DFT results

ScRh2NiB [P4/mmm], +1.5% biaxial strain in the (110) plane by MACE-MPA-0 (machine-learned potential) → strain-induced change in total energy 4.677 meV/atom, mean in-plane normal stress in the tension-positive convention 3.722 GPa
PbZnO2 [Pnma], at 8 GPa by DFT-HSE06 → computed energy gap 2.59 eV
Cu4SnPbS6 [Cm, No. 8] by DFT-r2SCAN → electronic density of states near the Fermi level (within about 0.4 eV) 0.393 states/eV per atom
Hf3Rh6ZnGa2 [Immm] by HSE12 → electronic density of states near the Fermi level (within about 0.4 eV) 0.395 states/eV per atom
BaLi4As2 [R-3m, No. 166] by DFT-HSE06 → lowest zone-center optical phonon frequency (negative if imaginary) 77.97 cm⁻¹
FeTe [P63/mmc] by DFT-PBEsol → V/N 17.3 Å3/atom [measured: volume 17.67 Å³/atom (diffraction)]
In3Al2As2Sb3 [R3m] by DFT-PBEsol → V/N 29.7 Å3/atom
NaLiGa2Se4 [I-4, No. 82] by DD-RSH-CAM → computed direct gap Eg,dir 3.674 eV
NaSc2BiO6 [R3, No. 146] by TM → conduction-band effective mass 0.63 m0
MgCd2S2Se [Imm2, No. 44] by PBEsol+D3(BJ) → V/N 24.4 Å3/atom
Zr2Al [I4/mcm, No. 140] by DFT-r2SCAN → V/N 21.0 Å3/atom
Al2InGa [P4/mmm] by r2SCAN+rVV10 → V/N 18.7 Å3/atom
Ba2CaS3 [P-3m1, No. 164] by DFT-r2SCAN → V/N 29.6 Å3/atom
TiPt2Se6 [P-3m1, No. 164] by GFN1-xTB (tight binding) (remark: doubtful: it relaxed to a cell whose proportions differ from the given one's by over 8%) → lowest zone-center optical phonon frequency (negative if imaginary) -48.08 cm⁻¹
YCo4Sn [Cmmm, No. 65] by r2SCAN+rVV10 → magnetic moment per atom 1.15 μB per atom
CuC2N3 [Cmcm, No. 63], under biaxial strain of +2% in the (010) plane, other dimensions fixed by r2SCAN+D3(BJ) (remark: without LO-TO splitting) → top zone-centre optical mode 2403 cm⁻¹ [measured: unstrained CuC2N3 (Cmcm): highest zone-centre phonon 2294 cm⁻¹ (powder, Raman and infrared spectroscopy)]